According to PBEsol, PdNiGe₂Si₂ (R3̄m, No. 166) (remark: without LO-TO splitting) has a top zone-centre optical mode of 282 1/cm.
According to vdW-DF2, LaNi2Si (R-3m) has a volume of 18.8 Å³ per atom. When LaNi2Si (R-3m) is measured, the volume is 17.63 Å³/atom (293 K, diffraction).
At the MACE-MPA-0+D3(BJ) (machine-learned potential) level, SbAlSe₃ (R3m, No. 160) shows a formation energy of -0.55 eV atom⁻¹.
According to optB86b-vdW, the calcium aluminum indium oxide CaAlInO₄ (P2₁/m, No. 11) has an electron band mass of 0.36 m_0.
At the PBEsol+SOC level, D03 Fe₃Ge (uniaxially strained by -2.4% along [111]) shows a net spin moment of 1.38 Bohr magnetons per atom. Experiment gives unstrained Fe3Ge (Fm-3m) a saturation moment per atom of 1.323 μB (saturation magnetisation).
According to PBEsol, Mg₃PCl₃ (Pm3̄m, No. 221) has an electron band mass of 0.35 m_0.
According to PBEsol, KNa2Au3SbP (R3m) (remark: without LO-TO splitting) has a top zone-centre optical mode of 329 1/cm.
At the PET-OMat-S (machine-learned potential) level, Sc₄FeRu₃In₄ intermetallic (Imm2, No. 44) shows a Hill-averaged shear modulus G_H of 49.30 GPa, a Young's modulus (Voigt–Reuss–Hill average) of 127.2 GPa, an ω_max(Γ) of the simulation cell of 267.4 1/cm, a mixing energy relative to ScRuIn and ScFeIn in the I4mm structure of 8.996 meV/atom, a Poisson's ratio (Hill) of 0.290 and a longitudinal sound speed in the polycrystalline material of 4.697 km/s.
According to HSE06, the magnesium mercury zinc oxide Mg₄HgZnO₆ (P3̄m1, No. 164) has a calculated lowest direct band-gap energy E_dir of 2.604 eV and a median optical transition energy of 10.55 eV.
According to r²SCAN+SOC, MgCu₄Zn₂Ga intermetallic (P4/mmm, No. 123) has an electronic DOS in a window of about ±0.2 eV centered on the Fermi energy of 0.211 states/eV per atom.
According to PBEsol, Si₂Al₃ (R3̄m, No. 166) has a volume of 15.2 Å³ per atom.
At the r2SCAN level, MgTiRhGa (F-43m) shows a lattice parameter a of 6.202 angstrom, a ρ_calc of 6.816 g/cc and a mean nearest-neighbor separation of 2.686 angstrom.
According to PBEsol, the potassium calcium bismuth arsenide K₂Ca₂BiAs (P4mm, No. 99) ((001) in-plane biaxial strain of +1.5%, no out-of-plane cell relaxation) has a strain energy E_s of 2.195 meV/atom and an avg. in-plane stress (+ = tension) of 0.632 GPa.
At the r2SCAN level, PtAg₂In intermetallic (I4̄m2, No. 119) shows a room-temperature resistivity of 5.9 μΩ·cm.
At the PBEsol on HSE06 bands+SOC level, CaMgSe2 (R-3m) shows an orientation-averaged electron mobility at 300 K of 66.85 cm2/V·s, an electron mobility perpendicular to the c axis at 300 K of 66.13 cm2/V·s, a mobility of electrons parallel to the c axis at T = 300 K of 68.28 cm2/V·s, a Tr(μ_h)/3 at T = 300 K of 38.13 cm2/V·s, a hole mobility within the (001) plane at 300 K of 27.00 cm2/V·s and a hole mobility parallel to c at T = 300 K of 60.39 cm2/V·s.
At the PBEsol level, AuPd intermetallic (Pmmn, No. 59) (at the lattice parameters of AuCu) shows an electronic DOS in a window of about ±0.2 eV centered on the Fermi energy of 0.728 states/eV per atom and an average v_F of 4.302 10⁵ m/s.
According to r2SCAN, InAlN2 (R3m) (-1.5% biaxial strain in the (10-10) plane) has a calculated lowest direct band-gap energy E_dir of 1.296 eV. As measured, Al0.5In0.5N (alloy, wurtzite, P63mc) has an optical gap of 2.56 eV (film, sputtered on sapphire, degenerate n-type 10^20-10^21 cm-3, Burstein-Moss shifted).
According to PET-MAD-S 1.6 (machine-learned potential), Al₅N₂AsSb₂ (Cm, No. 8) has a Hill-averaged shear modulus G_H of 46.63 GPa, a Young's modulus (Voigt–Reuss–Hill average) of 119.1 GPa, a Poisson's ratio (Hill) of 0.277, a longitudinal sound speed in the polycrystalline material of 5.911 km/s, an isotropic aggregate V_S of 3.282 km/s and a Debye temperature (elastic) of 411.8 K.
According to PET-OMAD-S (machine-learned potential), the tungsten zirconium germanide WZrGe₂ (P6̄m2, No. 187) (remark: doubtful: it relaxed to a cell whose proportions differ from the given one's by over 8%) has a bulk modulus of 136 GPa.
At the LDA level, 2H-tungsten ditelluride shows a lowest zone-center optical phonon frequency (negative if imaginary) of 25.92 1/cm.
At the PBEsol+DMFT level, MoNAs (Cmc21) shows a max. long-lived d moment (PM state) of 0.077 Bohr magnetons, a largest instantaneous d-shell moment m_inst of 1.705 Bohr magnetons and a quasiparticle mass enhancement of 1.089.
At the MS-B86bl level, HfNb2Au (P4/mmm) shows an electronic DOS in a window of about ±0.2 eV centered on the Fermi energy of 0.795 states/eV per atom.
At the HSE06 level, CdIn₄Sb₄Se (R3m, No. 160) shows a volume of 34.0 Å³ per atom.
At the PET-OMAD-S (machine-learned potential) level, Cd₃Hg₃Se₂Te₂S₂ (Cm, No. 8) shows an isotropic aggregate V_S of 1.423 km/s and a Debye temperature (elastic) of 155.4 K.
According to SCAN0, IrAsTe (Pmn2₁, No. 31) (ε_biax = +2% in the (100) plane) has a volume of 20.3 Å³ per atom.
According to r2SCAN, the indium gallium phosphide InGa₆P₇ (R3m, No. 160) (ε_biax = -1% in the (0001) plane) has a volume of 20.7 Å³ per atom.
According to PET-OMAD-S (machine-learned potential), the beryllium silver tin telluride BeAg₂SnTe₄ (I4̄2m, No. 121) (+0.75% shear deformation between [100] and [001]) has a lowest zone-center optical phonon frequency (negative if imaginary) of 41.05 1/cm.
According to LDA, the potassium yttrium sulfide KYS₂ (R3̄m, No. 166) (ε_biax = +2% in the (112̄0) plane) has a lowest zone-center optical phonon frequency (negative if imaginary) of 100.8 1/cm.
According to HISS, Ta₄Mo₅ intermetallic (P3̄m1, No. 164) has a calculated band gap of 0.00 eV.
At the PBEsol level, RbKAgAs (P21/m) (remark: doubtful) shows a hole conductivity effective mass (directional harmonic mean) of 2.619 m_0.
According to PBEsol, rhombohedral LAO (R3̄c, No. 167) (uniaxially strained by -1.2% along [11̄00]) has a calculated lowest direct band-gap energy E_dir of 3.791 eV. Experiment gives unstrained LaAlO3 (R-3c) a band gap of 5.6 eV (single crystal, optical measurement).
At the SevenNet-l3i5 (machine-learned potential) level, CsMgZnBO₃Br₂ (R3, No. 146) shows a bulk modulus of 25 GPa.